Computed values

With HSE06, we obtain for a (11-20) slab of zirconium indium nitride Zr2InN in R-3m, no. 166 (6.5 Å thick) a density of states within about 0.2 eV of the Fermi level of 0.433 states/eV per atom.

With r2SCAN, we obtain for the Cu-Ni-Al compound CuNi3Al6 in Amm2, no. 38 a density of states within about 0.4 eV of the Fermi level of 0.217 states/eV per atom.

With PBEsol, we obtain for Y3RhSi3 in P-1 a density of states within about 0.4 eV of the Fermi level of 0.595 states/eV per atom.

Calculations on the point defect Ta_Zr (next to 6 Se) in Zr2TiS2Se4 in P3m1, no. 156 (substituted fraction x = 1/8) with optB88-vdW (remark: doubtful: it includes the strain energy of another functional's geometry) yield a substitution energy of 1.7 eV.

With MACE-MPA-0 (machine-learned potential), we obtain for the point defect V_Zr^{0} (site 1 of 2) in ordered Zr0.75Ti0.25N in I4/mmm, no. 139 (pure-element reservoirs, 32-atom supercell) a formation energy of 3.2 eV.

With r2SCAN, we obtain for the point defect V_Ca^{0} in barium calcium zinc selenide BaCaZnSe3 in Cmcm, no. 63 (cell size N_atoms = 36) (remark: doubtful: the moment doesn't fit the electron count, so bands are partly filled on this k-mesh) a calculated widest gap near the Fermi level of 2.193 eV and a calculated gap between filled and empty levels of 0.000 eV.

With PBEsol, we obtain for the (001) surface of Ru2Ir3Co2 in C2/m (15.6 Å film) a surface energy of 3.1 J/m².

With r2SCAN-L, we obtain for a neutral Y vacancy (3-fold site) in Y3N2 in R-3m (35-atom cell) a density of states within about 0.4 eV of the Fermi level of 0.563 states/eV per atom.

With r2SCAN, we obtain for the point defect V_Se^{0} (next to 1 Hg and 3 Zn) in HgZn4Se2Te3 in Cm, no. 8 (cell size N_atoms = 30) a calculated gap between filled and empty levels of 0.000 eV.

With vdW-DF2, we obtain for a (010) slab of anticotunnite dimagnesium silicide (6.3 Å thick) a density of states within about 0.2 eV of the Fermi level of 0.413 states/eV per atom.

Calculations on the Ir-Ni-Cu compound IrNi3Cu2 in P-3m1, no. 164 with LDA (remark: doubtful) yield a net magnetic moment of 0.2 μB per atom.

Calculations on ordered Cd0.75Zn0.25S in R3m, no. 160 with HSE06 yield a calculated widest gap near the Fermi level of 2.228 eV and a calculated gap between filled and empty levels of 2.228 eV.

With PBEsol, we obtain for a (10-10) slab of scandium zinc silicide Sc4Zn3Si in R-3m, no. 166 (4.0 Å thick) a surface energy of 1.5 J/m².

With MACE-MPA-0 (machine-learned potential), we obtain for the Sc-Ir-Ni compound Sc5IrNi4 in P4/mmm, no. 123 a bulk modulus of 118 GPa.

Calculations on Ta4Cr in I4/m with PBEsol yield a density of states within about 0.2 eV of the Fermi level of 1.121 states/eV per atom.

With MACE-MPA-0 (machine-learned potential), we obtain for the Ru-Co-Ni compound Ru2Co3Ni2 in Cm, no. 8 a shear modulus (Hill average) of 120.2 GPa, a Young's modulus (Hill average) of 305.8 GPa, a Poisson's ratio (Hill average) of 0.272, a longitudinal speed of sound in a polycrystal of 6.234 km/s, a transverse speed of sound in a polycrystal of 3.488 km/s and an elastic Debye temperature of 506.1 K.

Calculations on a (10-10) slab of Cs3Cl2Br in P-3m1, no. 164 (12.8 Å thick) with PBEsol+D3(BJ) yield a surface energy of 0.5 J/m².

When Ag2HgSI2 (Cmc21) is measured, the volume is 30.60 Å³/atom (diffraction). With r2SCAN, we obtain for Ag2HgSI2 in Cmc21, no. 36 a volume of 32 Å³ per atom.

With r2SCAN, we obtain for Sc3CP in Cmcm, no. 63 a formation energy of -1.1 eV per atom.

With PBEsol, we obtain for a neutral V vacancy in TaVO5 in P4/nmm (28-atom cell) (remark: doubtful) a largest spin moment on one atom of 0.896 μB.

With MS1, we obtain for the point defect Cl_F (site 2 of 4) in BaBr2F8 (barium tetrafluoridobromate(III)) in I-4, no. 82 (substituted fraction x = 1/32) a calculated widest gap near the Fermi level of 3.590 eV and a calculated gap between filled and empty levels of 3.590 eV.

With LDA, we obtain for a (11-20) slab of Fe-Co-Ni compound Fe2CoNi in R3m, no. 160 (3.7 Å thick) a net magnetic moment of 2.0 μB per atom.

With r2SCAN+SOC, we obtain for La2Zr3Zn2 in R3m (remark: doubtful: it includes the strain energy of another functional's geometry) a formation energy of -0.1 eV per atom.

Calculations on the Mg-Ga-Al compound Mg2GaAl2 in P2/m, no. 10 with MS-B86bl yield a volume of 19 Å³ per atom.